Computed values

At the MACE-MPA-0+D3(BJ) (machine-learned potential) level, MgCdZnTe3 (P3m1) shows a formation energy of -0.50 eV/atom. At the PET-OMat-S (machine-learned potential) level, TaRu3N4 (P-3m1) shows a formation energy of 0.25 eV/atom. According to BLYP, YSc3Al3N7 (R3m) (remark: doubtful: it includes the strain energy of another functional's geometry) has a formation energy of -1.70 eV/atom. According to PBEsol, Co2NiCu (Cm) has a formation energy of 0.08 eV/atom. At the PET-OMat-S (machine-learned potential) level, HfZrSi4N6 (P3m1) shows a formation energy of -0.66 eV/atom. According to PBEsol, K3Mo2O7I (P63/mmc) has a formation energy of -2.05 eV/atom. At the PET-OMat-S (machine-learned potential) level, MoCo3 (P-6m2) shows a formation energy of 0.17 eV/atom. Measurements on MoCo3 (P63/mmc) find a formation enthalpy of -21.2 kJ/mol (298 K, solid-electrolyte emf data). According to PBE, NbMoN2 (P3m1) (remark: doubtful: it includes the strain energy of another functional's geometry) has a formation energy of -0.43 eV/atom. At the r2SCAN level, AuGaO2 (P4/mmm) (remark: doubtful: it includes the strain energy of another functional's geometry) shows a formation energy of -0.49 eV/atom. At the SevenNet-0 (machine-learned potential) level, Mg5Cu2O7 (C2/m) shows a formation energy of -2.07 eV/atom. At the SevenNet-l3i5+D3(BJ) (machine-learned potential) level, PCl3 (P63) shows a formation energy of -0.79 eV/atom. At the PBE level, copper cobalt tin selenide (C2) shows a formation energy of -0.24 eV/atom. According to PET-OMat-S (machine-learned potential), AlBP2 (P3m1) has a formation energy of -0.22 eV/atom. According to PET-MAD-S 1.6+D3(BJ) (machine-learned potential), MgHg4SSe4 (Imm2) has a formation energy of -0.51 eV/atom. According to PET-OMat-S (machine-learned potential), ZrTi2N3 (C2/m) (C2/m ordering) has a formation energy of -1.75 eV/atom. At the BLYP level, Cu6InSn (P4/mmm) shows a formation energy of 0.12 eV/atom. According to WC, CaPbSn2O6 (Pmm2) (remark: doubtful: it includes the strain energy of another functional's geometry) has a formation energy of -1.86 eV/atom. According to PET-MAD-S 1.6 (machine-learned potential), BaLaAl2Ge2 (Pmm2) has a formation energy of -0.65 eV/atom. According to PBE, HfZr2TiS8 (P-4m2) has a formation energy of -1.21 eV/atom. At the r2SCAN+D3(BJ) level, Ga8Te3Se3S2 (Pm) shows a formation energy of -0.58 eV/atom. At the rSCAN level, Pb2HfTiO6 (P4/mmm) (remark: doubtful: it includes the strain energy of another functional's geometry) shows a formation energy of -2.69 eV/atom. According to PBE+D3(BJ), Al2NP (P3m1) has a formation energy of -0.68 eV/atom. At the PET-OMAD-S (machine-learned potential) level, HfW2Si6 (C222) shows a formation energy of -0.44 eV/atom. At the PBEsol level, copper gallium diselenide (P63/mmc) shows a formation energy of -0.19 eV/atom. In experiments on CuGaSe2 (I-42d), the formation enthalpy is -316.6 kJ/mol. At the PBE level, TaMoN2 (P3m1) (remark: doubtful: it includes the strain energy of another functional's geometry) shows a formation energy of -0.67 eV/atom. At the vdW-DF-C09 level, Sr2ZrSnO6 (Fm-3m) (remark: doubtful: it includes the strain energy of another functional's geometry) shows a formation energy of -3.06 eV/atom. According to PBE, SnNbGe2 (P3m1) has a formation energy of 0.51 eV/atom. At the PBEsol level, TaNbN (Cm) shows a formation energy of -1.09 eV/atom. At the SevenNet-l3i5 (machine-learned potential) level, Fe4Ni3 (Immm) shows a formation energy of -0.07 eV/atom. At the MACE-MPA-0 (machine-learned potential) level, Ga3PAs2 (I-4m2) shows a formation energy of -0.37 eV/atom. At the PET-OMAD-S (machine-learned potential) level, CdHgZnS3 (Cm) shows a formation energy of -0.54 eV/atom. According to PBEsol, ZrTa2Ge2Si4 (C2) (remark: doubtful: it includes the strain energy of another functional's geometry) has a formation energy of -0.53 eV/atom.